DFT (PBEsol) run on Pt-Ni compound PtNi2 (space group C2/m) finished: shortest interatomic distance d_min = 2.519 Å
r2SCAN meta-GGA run on Ca-Mg-Cu compound Ca2MgCu4 (space group I4/mcm), scandium-on-magnesium substitution, 1 in every 4 substituted finished: substitutional energy = -0.2 eV
PET-MAD-S 1.6 (machine-learned potential) run on molybdenum ruthenium selenide Mo2RuSe4 (space group P-1), sulfur-on-selenium substitution (site 4 of 4), 1 in every 16 substituted finished: substitutional energy = -0.4 eV
r2SCAN+D4 run on Cd2ZnTe3 (space group C2), (100) surface, 6.7 Å film finished: ionization energy = 5.5 eV
DFT (PBEsol) run on ruthenium cobalt silicide RuCo4Si5 (space group P4/mmm) finished: incompressibility = 245 GPa
DFT (PBEsol) run on Hf4CN2 (space group P1) finished: enthalpy of formation = -1.4 eV atom⁻¹
r2SCAN meta-GGA run on nickel zinc nitride Ni6Zn2N (space group P4/mmm), mercury-on-zinc substitution, 1 in every 8 substituted finished: lattice parameter a = 3.701 Å, unit-cell edge length c = 7.086 Å, mean dopant–neighbour distance over the 12 closest atoms = 2.653 Å, per-atom volume change ΔV/V0 = 1.599 %
HSE06 hybrid DFT run on BiYO2F2 (space group P-4m2) finished: calculated max. energy gap near EF = 3.280 eV, calculated HOMO-LUMO energy gap ΔEHL = 3.280 eV
r2SCAN meta-GGA run on cobalt nickel indium antimonide CoNiInSb (space group P2_1), (100) surface plane, 4.9 Å thick film finished: WF = 4.5 eV
TM run on In7P2As4Sb (space group Cm), silicon-on-indium substitution (site 7 of 7), 1 in every 21 substituted (remark: doubtful: it includes the strain energy of another functional's geometry) finished: substitutional energy = 1.1 eV
HSE06 hybrid DFT run on fergusonite NbGdO4, platinum-on-niobium substitution, 1 in every 4 substituted finished: calculated max. energy gap near EF = 1.886 eV, calculated HOMO-LUMO energy gap ΔEHL = 1.468 eV, total magnetic moment per cell = 29 μB, maximum local spin moment = 6.942 μB; vs lab value: undoped NbGdO4 (monoclinic fergusonite, C2/c): band gap 4.93 eV (powder, UV-vis diffuse reflectance)
r2SCAN meta-GGA run on W4MoSi10 (space group C2/m), (100) surface, 8.3 Å film finished: density of states within about 0.2 eV of the Fermi energy = 0.401 states/eV per atom
vdW-DF2 run on yttrium silver tin telluride YAgSnTe3 (space group P2_1/m), (110) surface plane, 7.6 Å thick film finished: electron affinity = 4.2 eV
SG4 run on yttrium germanide Y3Ge4 (space group Cmcm) finished: volume per atom = 21 A^3/atom
HSE06+D3 run on PtSSe (space group C2/m), ultrathin sheet, 2L finished: average distance from each atom to its closest neighbor = 2.408 Å, thickness between the outermost atoms = 8.066 Å, mean interlayer d-spacing = 5.381 Å
PBEsol+DMFT run on cobalt palladium nickel telluride CoPdNi2Te6 (space group R3), manganese-on-nickel substitution (next to 1 Pd and 6 Te), 1 in every 6 substituted finished: max. long-lived d moment (PM state) = 2.633 μB, largest instantaneous d-shell magnetic moment = 2.998 μB
DFT-LDA run on NiAs-type AlP (space group P63/mmc), Mn substituting for Al, 1 in 18 finished: density of states within about 0.4 eV of the Fermi energy = 0.218 states/eV per atom, spin polarization near the Fermi level = -10.58 %, total magnetic moment per cell = 2.919 μB, maximum local spin moment = 2.906 μB
DFT-LDA run on Ir-Rh compound Ir2Rh, (001)-oriented slab, ~11 Å thick, outermost Rh replaced by Au finished: calculated band gap = 0.0 eV
HSE06 hybrid DFT run on La8SiSb5Bi2 (space group Fmmm), middle dopant–dopant configuration finished: density of states within about 0.4 eV of the Fermi energy = 0.333 states/eV per atom
MS-PBEl run on calcium tin nitride Ca4Sn2N, (001)-oriented slab, approximately 7 Å thick, indexed in the ordered unit cell, with Mg on the outermost Ca sites finished: calculated band gap = 0.0 eV
HSE06 hybrid DFT run on Ti-Ni-Cu compound TiNiCu2, (001)-oriented slab, ~10 Å slab cut parallel to {001} of the tetragonal parent structure, with Ag occupying the outermost Cu sites finished: WF = 4.2 eV
r2SCAN+SOC run on Hf-Cr-In compound Hf2CrIn (space group P4/mmm) finished: density of states within about 0.4 eV of the Fermi energy = 0.648 states/eV per atom
MACE-MPA-0 (machine-learned potential) run on ReMo3S6Te2 (space group Pmm2), neutral vacancy on the sulfur sublattice (site 3 of 3), pure-element reservoirs, 24-atom supercell (remark: doubtful: it includes the strain energy of another functional's geometry) finished: E_f = 2.7 eV
HSE06 hybrid DFT run on gold germanide Au3Ge2 (space group P-1), (100) surface plane, 19.5 Å thick film finished: density of states within about 0.2 eV of the Fermi energy = 0.292 states/eV per atom